Within DFT (r2SCAN), MnPt3Co2 (Pmm2) is found to have a volume of 14 Å³/atom.

Within SevenNet-0 (machine-learned potential), In$_3$MgCa$_3$Sr (R3m, No. 160) (R3m ordering, 25% unlike pairs) is found to have a volume of 30 Å³/atom.

Zn$_3$Hg$_2$S$_5$ (R3m, No. 160) (uniaxial [1-100] strain of -2%) was studied in DFT (PBEsol), where its volume equals 21 Å³/atom.

Ru$_6$Ti$_2$C (Fm-3m, No. 225) was studied in PET-MAD-S 1.6 (machine-learned potential), where its volume equals 13 Å³/atom.

CuAg5 (Cmmm) (+1.5% biaxial strain in the (001) plane) was studied in EAM (force field), where its volume equals 16 Å³/atom.

Ba2LuO3F (P4/nmm) was studied in DFT (r2SCAN), where its volume equals 18 Å³/atom.

CdZnCaTeO$_6$ (R3, No. 146) was studied in DFT (r2SCAN), where its volume equals 12 Å³/atom.

PbCd$_3$Se$_4$ (Pm-3m, No. 221) was studied in DFT-LDA, where its volume equals 23 Å³/atom.

Within EAM (force field), Ni$_3$Pt$_2$Co$_3$Fe$_8$ (Amm2, No. 38) (+1.6% isotropic strain within the (100) plane) is found to have a volume of 12 Å³/atom.

Mn$_2$CaAs$_2$ (P4/nmm, No. 129) was studied in SevenNet-0 (machine-learned potential) (remark: not the ground state), where its volume equals 18 Å³/atom.

Within MACE-MPA-0 (machine-learned potential), PtBaRb$_2$O$_4$ (I-4m2, No. 119) is found to have a volume of 20 Å³/atom.

Within HSE12s, Fe7Ni (Fm-3m) (remark: not the ground state) is found to have a volume of 13 Å³/atom.

MnCs$_2$Br$_4$ (I4/mmm, No. 139) was studied in r2SCAN+rVV10 (remark: not the ground state), where its volume equals 36 Å³/atom. When MnCs2Br4 (Pnma) is measured, the volume is 38.27 Å³/atom (diffraction).

Within DFT-LDA, L10 FePd (P4/mmm) (spins parallel) is found to have a volume of 13 Å³/atom.

CoFeBa$_6$C$_8$ (P-1, No. 2) was studied in PET-OMat-S (machine-learned potential), where its volume equals 22 Å³/atom.

Ta$_6$SiC$_2$ (P-6, No. 174) was studied in DFT (PBEsol), where its volume equals 14 Å³/atom.

Within rVV10, C28H18P6 (P-1) (remark: doubtful: it relaxed to a cell whose proportions differ from the given one's by over 8%) is found to have a volume of 12 Å³/atom.

AlIn$_3$ScN$_5$ (Imm2, No. 44) (+1% isotropic strain within the (001) plane) was studied in GAM, where its volume equals 15 Å³/atom.

Sn$_4$Au$_2$PdCo (C2/m, No. 12) (-2.4% isotropic strain within the (100) plane) was studied in SevenNet-l3i5 (machine-learned potential), where its volume equals 21 Å³/atom.

Within DFT (PBEsol), InAu$_6$Ca$_2$ (Fm-3m, No. 225) is found to have a volume of 22 Å³/atom.

lacunar spinel GaV$_4$S$_8$ (F-43m, No. 216) (-0.75% isotropic strain within the (001) plane) was studied in DFT (PBEsol), where its volume equals 16 Å³/atom. When unstrained GaV4S8 (F-43m) is measured, the volume is 17.34 Å³/atom (diffraction).

Within DFT (PBEsol), Ga$_3$ZnFe$_4$ (R-3m, No. 166) (uniaxial [1-100] strain of -2.4%) is found to have a volume of 12 Å³/atom.

TiZr$_4$O$_5$ (C2/m, No. 12) was studied in SevenNet-0 (machine-learned potential), where its volume equals 13 Å³/atom.

MnGe (P6/mmm, No. 191) (spin-polarized, FM) was studied in DFT (r2SCAN), where its volume equals 15 Å³/atom.